First-principles data

DFT-PBEsol predicts that SnMg₅Se₄Te₂ [P3m1, no. 156] has an electron band mass of 0.86 m_0.

DFT-r2SCAN predicts that Lu₂Ge₂O₅ [P3̄m1, no. 164] (lattice parameters set to Sc₂Ge₂O₅ values) (remark: doubtful) has an electron band mass of 0.59 m_0.

DFT-r2SCAN predicts that ordered Ga₀.₈Al₀.₂P [R3m, no. 160] ((0001) in-plane biaxial strain of +1.6%) (remark: doubtful) has an electron band mass of 0.20 m_0.

TM gives ordered RbSr₀.₅Ca₀.₅As₀.₅P₀.₅ [Pm, no. 6] an electron band mass of 0.25 m_0.

mBEEF predicts that TiSn₂Pt₂S₁₀ [P3m1, no. 156] has an electron band mass of 1.15 m_0.

DFT-r2SCAN gives dolomite-type Mg₀.₅Cd₀.₅CO₃ (uniaxial strain ∥ [112̄0]: -4.5%, transverse dimensions constant) an electron band mass of 0.93 m_0.

r²SCAN+rVV10 gives MnCoAl₄O₈ [F4̄3m, no. 216] (remark: not the ground state) an electron band mass of 4.69 m_0.

DFT-PBEsol predicts that HfTi₂Pd₄Sb₄ [Ama2, no. 40] has an electron band mass of 1.10 m_0.

r²SCAN+SOC gives CsScS2 [P63/mmc] (at 1.5 GPa) an electron band mass of 0.56 m_0.

HSE06+D3 predicts that C₂₀H₁₆Br₂ [P1̄, no. 2] (at a pressure of 6 GPa) has an electron band mass of 1.07 m_0.

DFT-r2SCAN gives LiTiRhSn [F4̄3m, no. 216] an electron band mass of 0.91 m_0.

DFT-PBEsol predicts that CdZn4Se5 [I-4m2] has an electron band mass of 0.08 m_0.

r²SCAN+D3(BJ) predicts that H₆SeSBr₂ [R3m, no. 160] ((0001) in-plane biaxial strain of +0.5%) (remark: doubtful: it relaxed to a cell whose proportions differ from the given one's by over 8%) has an electron band mass of 0.53 m_0.

r²SCAN+D3(BJ) gives SnBr₂O₃S₂ [P3₁21, no. 152] an electron band mass of 1.31 m_0.

BEEF-vdW gives InSc3STe5 [Cm] an electron band mass of 0.39 m_0.

DFT-HSE06 gives ilmenite-type zinc metagermanate (strained +3% in shear between [11̄00] and [0001]) an electron band mass of 0.27 m_0.

DFT-PBEsol predicts that Na2ZnSnS4 [I-42m] has an electron band mass of 0.24 m_0.

HSEsol predicts that LiMgAsO₄ [I4̄, no. 82] has an electron band mass of 0.48 m_0.

r²SCAN+SOC gives K2Ga2As3 [P21/c] an electron band mass of 0.19 m_0.

DFT-PBEsol gives zinc telluride (ZnTe) [P6₄22, no. 181] (at a pressure of 6 GPa) an electron band mass of 0.23 m_0. When ZnTe (F-43m) at ambient pressure is measured, the electron mass is 0.13 m_e.

rVV10 predicts that C₆H₁₄N₂Te₁₀ [P1̄, no. 2] (uniaxial strain ∥ [100]: -2.4%, transverse dimensions constant) has an electron band mass of 0.43 m_0.

DFT (LDA) predicts that Mg₂ZnS₂Se [I4mm, no. 107] has an electron band mass of 0.38 m_0.

DFT-r2SCAN predicts that ordered Zn₀.₆Hg₀.₄S₀.₈Se₀.₂ [I4̄m2, no. 119] has an electron band mass of 0.11 m_0.

r²SCAN+rVV10 gives VCoSi [F4̄3m, no. 216] an electron band mass of 0.38 m_0.